Computed values

With r²SCAN+U+rVV10, we obtain for Cr1 F7 Sn1 (P4/mbm, tetragonal) a largest site-resolved magnetic moment of 2.32 Bohr magnetons, a saturation magnetisation μ_0M_s of 0.00 T and a ferromagnetic stabilization energy relative to the lowest competing magnetic order of -35 meV per magnetic atom.
With r²SCAN+U, we obtain for LiVP2O7 (C2) (remark: the magnetic order is undecided) a largest site-resolved magnetic moment of 1.55 Bohr magnetons, a saturation magnetisation μ_0M_s of 0.20 T and a ferromagnetic stabilization energy relative to the lowest competing magnetic order of 0.0 meV per magnetic atom.
Calculations on Li1 Mn3 O4 (Cmmm, orthorhombic) with r²SCAN+U yield a largest site-resolved magnetic moment of 4.08 Bohr magnetons, a saturation magnetisation μ_0M_s of 0.00 T, a magnitude of the spin polarization at the Fermi level of 0.00 % and a ferromagnetic stabilization energy relative to the lowest competing magnetic order of -51 meV per magnetic atom.
With r²SCAN+rVV10, we obtain for Bi2 In4 Mn3 Se1 Te7 Zn2 (Pmm2, orthorhombic) (remark: the magnetic order is undecided) a largest site-resolved magnetic moment of 4.36 Bohr magnetons, a saturation magnetisation μ_0M_s of 0.00 T and a ferromagnetic stabilization energy relative to the lowest competing magnetic order of -72.8 meV per magnetic atom.
Calculations on Ca4 O5 Ti1 (R-3m, rhombohedral) with r²SCAN (remark: the magnetic order is undecided) yield a largest site-resolved magnetic moment of 1.13 Bohr magnetons and a saturation magnetisation μ_0M_s of 0.00 T.
Calculations on SrIn2RuO6 (P21/c) with r²SCAN (remark: the magnetic order is undecided) yield a largest site-resolved magnetic moment of 1.13 Bohr magnetons, a saturation magnetisation μ_0M_s of 0.14 T, a magnitude of the spin polarization at the Fermi level of 99 % and a ferromagnetic stabilization energy relative to the lowest competing magnetic order of 0.0 meV per magnetic atom.
With r²SCAN, we obtain for SrCrCoPdP3 (C2/m) a largest site-resolved magnetic moment of 2.17 Bohr magnetons, a saturation magnetisation μ_0M_s of 0.00 T, a magnitude of the spin polarization at the Fermi level of 0.00 % and a ferromagnetic stabilization energy relative to the lowest competing magnetic order of -43 meV per magnetic atom.
Calculations on Fe1 O6 Sb2 Sc1 (R3, rhombohedral) with r²SCAN+U+rVV10 yield a largest site-resolved magnetic moment of 4.01 Bohr magnetons, a saturation magnetisation μ_0M_s of 0.00 T and a ferromagnetic stabilization energy relative to the lowest competing magnetic order of -7 meV per magnetic atom.
With r²SCAN+U, we obtain for Cr3 O5 (P-1, triclinic) a largest site-resolved magnetic moment of 2.41 Bohr magnetons, a saturation magnetisation μ_0M_s of 0.00 T and a ferromagnetic stabilization energy relative to the lowest competing magnetic order of -12 meV per magnetic atom.
Calculations on Cs3 N2 Pr1 (Cmcm, orthorhombic) with r²SCAN (remark: 4f moments left out; the magnetic order is undecided) yield a largest site-resolved magnetic moment of 0.15 Bohr magnetons, a saturation magnetisation μ_0M_s of 0.02 T and a magnitude of the spin polarization at the Fermi level of 40 %.
Calculations on Cr2GaC (P63/mmc) with r²SCAN yield a largest site-resolved magnetic moment of 1.87 Bohr magnetons, a saturation magnetisation μ_0M_s of 0.01 T, a magnitude of the spin polarization at the Fermi level of 4 % and a ferromagnetic stabilization energy relative to the lowest competing magnetic order of -97 meV per magnetic atom.
Calculations on Ga1 Ni1 Te2 (Pc, monoclinic) with r²SCAN+rVV10 yield a largest site-resolved magnetic moment of 0.94 Bohr magnetons, a saturation magnetisation μ_0M_s of 0.00 T and a magnitude of the spin polarization at the Fermi level of 0.00 %.
Calculations on N4 Ni1 W1 Zr1 (P4122, tetragonal) with r²SCAN yield a largest site-resolved magnetic moment of 1.46 Bohr magnetons, a saturation magnetisation μ_0M_s of 0.00 T and a ferromagnetic stabilization energy relative to the lowest competing magnetic order of -19 meV per magnetic atom.
With r²SCAN, we obtain for Fe2 Ge1 W4 (Pnma, orthorhombic) a largest site-resolved magnetic moment of 2.61 Bohr magnetons, a saturation magnetisation μ_0M_s of 0.00 T, a magnitude of the spin polarization at the Fermi level of 0.00 % and a ferromagnetic stabilization energy relative to the lowest competing magnetic order of -17 meV per magnetic atom.
With r²SCAN, we obtain for Co1 Ge1 La1 (P4/nmm, tetragonal) a largest site-resolved magnetic moment of 1.48 Bohr magnetons, a saturation magnetisation μ_0M_s of 0.00 T, a magnitude of the spin polarization at the Fermi level of 0.00 % and a ferromagnetic stabilization energy relative to the lowest competing magnetic order of -33.4 meV per magnetic atom.
Calculations on FeCoGe2 (R3m) with r²SCAN (remark: the magnetic order is undecided) yield a largest site-resolved magnetic moment of 3.09 Bohr magnetons, a saturation magnetisation μ_0M_s of 0.79 T, a magnitude of the spin polarization at the Fermi level of 35 % and a ferromagnetic stabilization energy relative to the lowest competing magnetic order of 1 meV per magnetic atom.
With r²SCAN, we obtain for Mn3 Ni2 O8 (C2/m, monoclinic) a largest site-resolved magnetic moment of 2.49 Bohr magnetons and a ferromagnetic stabilization energy relative to the lowest competing magnetic order of -86 meV per magnetic atom.
With r²SCANh, we obtain for copper aluminate (CuAl2O4) (I41/amd, tetragonal) a largest site-resolved magnetic moment of 0.76 Bohr magnetons, a saturation magnetisation μ_0M_s of 0.00 T and a ferromagnetic stabilization energy relative to the lowest competing magnetic order of -3 meV per magnetic atom.
Calculations on Co3 Mn1 (Fm-3m, cubic) with r²SCAN yield a largest site-resolved magnetic moment of 3.36 Bohr magnetons, a saturation magnetisation μ_0M_s of 2.30 T, a magnitude of the spin polarization at the Fermi level of 55 % and a ferromagnetic stabilization energy relative to the lowest competing magnetic order of 218 meV per magnetic atom. In experiments on Co0.75Mn0.25 (alloy, Fm-3m), the ordered moment is 0.6 μB (for Co, average moment) and the saturation moment per atom is 0.5 μB (magnetisation).
Calculations on Fe1 H1 Ni1 O6 Te1 (P21, monoclinic) with r²SCAN+U yield a largest site-resolved magnetic moment of 3.97 Bohr magnetons and a ferromagnetic stabilization energy relative to the lowest competing magnetic order of -62 meV per magnetic atom.
With r²SCAN+U+rVV10, we obtain for copper metasilicate (CuSiO3) (Pbca, orthorhombic) a largest site-resolved magnetic moment of 0.76 Bohr magnetons, a saturation magnetisation μ_0M_s of 0.00 T and a ferromagnetic stabilization energy relative to the lowest competing magnetic order of -1 meV per magnetic atom.
With r²SCAN, we obtain for Lu3Cr2Si3 (Cmcm) a largest site-resolved magnetic moment of 3.02 Bohr magnetons, a saturation magnetisation μ_0M_s of 0.00 T, a magnitude of the spin polarization at the Fermi level of 0.00 % and a ferromagnetic stabilization energy relative to the lowest competing magnetic order of -66.5 meV per magnetic atom.
With r²SCAN, we obtain for CaMnGe (Pnma) a largest site-resolved magnetic moment of 4.01 Bohr magnetons, a saturation magnetisation μ_0M_s of 0.00 T and a ferromagnetic stabilization energy relative to the lowest competing magnetic order of -230 meV per magnetic atom. Experiment gives CaMnGe (P4/nmm) an ordered moment of 3.34 μB (powder, for Mn, neutron diffraction).
Calculations on Co1 N4 Ta1 Zn3 (P21/c, monoclinic) with r²SCAN yield a largest site-resolved magnetic moment of 1.77 Bohr magnetons, a saturation magnetisation μ_0M_s of 0.00 T and a ferromagnetic stabilization energy relative to the lowest competing magnetic order of -4 meV per magnetic atom.
With r²SCAN, we obtain for In2 O6 Ru1 (R-3m, rhombohedral) (remark: the magnetic order is undecided) a largest site-resolved magnetic moment of 0.97 Bohr magnetons, a saturation magnetisation μ_0M_s of 0.22 T and a ferromagnetic stabilization energy relative to the lowest competing magnetic order of 0.0 meV per magnetic atom.
Calculations on C2 Co1 Ti4 (Cmcm, orthorhombic) with r²SCAN yield a largest site-resolved magnetic moment of 0.62 Bohr magnetons, a saturation magnetisation μ_0M_s of 0.00 T, a magnitude of the spin polarization at the Fermi level of 0.00 % and a ferromagnetic stabilization energy relative to the lowest competing magnetic order of -4 meV per magnetic atom.
With r²SCAN+rVV10, we obtain for Bi1 In1 Nb1 Te5 (P3, trigonal) (remark: the magnetic order is undecided) a largest site-resolved magnetic moment of 1.34 Bohr magnetons, a saturation magnetisation μ_0M_s of 0.05 T, a magnitude of the spin polarization at the Fermi level of 60 % and a ferromagnetic stabilization energy relative to the lowest competing magnetic order of 0.0 meV per magnetic atom.
With r²SCAN+U, we obtain for K2V3O8 fresnoite (remark: the magnetic order is undecided) a largest site-resolved magnetic moment of 0.66 Bohr magnetons, a saturation magnetisation μ_0M_s of 0.06 T and a ferromagnetic stabilization energy relative to the lowest competing magnetic order of 0.0 meV per magnetic atom. In experiments on it, the ordered moment is 0.72 μB (single crystal, for V, 1.6 K, single-crystal neutron diffraction).
Calculations on BaCuO2 (C2) with r²SCAN+U yield a largest site-resolved magnetic moment of 0.55 Bohr magnetons, a saturation magnetisation μ_0M_s of 0.00 T and a ferromagnetic stabilization energy relative to the lowest competing magnetic order of -63.8 meV per magnetic atom.
Calculations on Cu2Ge3O8 (C2/m) with r²SCAN+U yield a largest site-resolved magnetic moment of 0.73 Bohr magnetons, a saturation magnetisation μ_0M_s of 0.00 T and a ferromagnetic stabilization energy relative to the lowest competing magnetic order of -3 meV per magnetic atom.
With r²SCAN, we obtain for F4 Rb1 Ti1 (P4/nmm, tetragonal) a largest site-resolved magnetic moment of 0.68 Bohr magnetons, a saturation magnetisation μ_0M_s of 0.00 T and a ferromagnetic stabilization energy relative to the lowest competing magnetic order of -23 meV per magnetic atom.
With r²SCAN, we obtain for F1 O4 Ru1 Y2 (I4/m, tetragonal) (remark: the magnetic order is undecided) a largest site-resolved magnetic moment of 0.13 Bohr magnetons, a saturation magnetisation μ_0M_s of 0.03 T, a magnitude of the spin polarization at the Fermi level of 73 % and a ferromagnetic stabilization energy relative to the lowest competing magnetic order of 1.4 meV per magnetic atom.